Calculated properties

With PW91, we obtain for hcp Rh [P63/mmc] an average volume per atom of 14 Å^3/atom. In experiments on Rh (Fm-3m), the volume is 13.75 Å³/atom (diffraction). With MACE-MPA-0+D3(BJ) (machine-learned potential), we obtain for La2TaNbO8 [P2] (+1% uniaxial strain along [001]) an average volume per atom of 14 Å^3/atom. With DFT (r2SCAN), we obtain for hexagonal Nb2MoN3 [#187] (+3% strain applied along the [1-100] axis) an average volume per atom of 11 Å^3/atom. With PBE+D3(BJ), we obtain for rock-salt magnesium monoxide an average volume per atom of 9 Å^3/atom. Experiment gives MgO (Fm-3m) a volume of 9.35 Å³/atom (300 K, diffraction). With DFT (LDA), we obtain for rhombohedral PbTiS3 [#160] (+1% strain applied along the [11-20] axis) an average volume per atom of 20 Å^3/atom. Calculations on cubic Si (elemental silicon) [#217] (+1.2% strain applied along the [001] axis) with DFT-PBE yield an average volume per atom of 23 Å^3/atom. When unstrained Si (Fd-3m) is measured, the volume is 20.02 Å³/atom (diffraction). With MACE-MPA-0 (machine-learned potential), we obtain for orthorhombic CuBiNb2O6 [#25] an average volume per atom of 13 Å^3/atom. With PET-OMat-S (machine-learned potential), we obtain for wurtzite cadmium(II) selenide an average volume per atom of 30 Å^3/atom. Experimentally, it has a volume of 28.05 Å³/atom (diffraction). Calculations on tetragonal Pb4SnS3Te2 [#107] (-1% strain applied along the [110] axis) with PET-MAD-S 1.6 (machine-learned potential) yield an average volume per atom of 30 Å^3/atom. With DFT (LDA), we obtain for monoclinic CdHg2Zn3O6 [#8] (biaxially strained by -3% in the (100) plane) an average volume per atom of 13 Å^3/atom. With PET-OMat-S+D3(BJ) (machine-learned potential), we obtain for trigonal TlGaSeTe [#156] (biaxially strained by -2.4% in the (0001) plane) an average volume per atom of 29 Å^3/atom. With r²SCAN+D4, we obtain for NaOH [Pbcm] an average volume per atom of 9 Å^3/atom. Measurements on NaOH (P21/m) find a volume of 10.98 Å³/atom (diffraction). With PET-MAD-S 1.6 (machine-learned potential), we obtain for rhombohedral Sn2CGe [#160] an average volume per atom of 22 Å^3/atom. Calculations on tetragonal TiSiO4 (titanium orthosilicate) [#82] (biaxially strained by -0.5% in the (110) plane) with DFT-PBE yield an average volume per atom of 21 Å^3/atom. With PET-OMAD-S (machine-learned potential), we obtain for Mg4SSeTe2 [Aem2] an average volume per atom of 28 Å^3/atom. With DFT-PBE, we obtain for rhombohedral In4GaSb5 [#160] (-0.5% strain applied along the [11-20] axis) an average volume per atom of 35 Å^3/atom.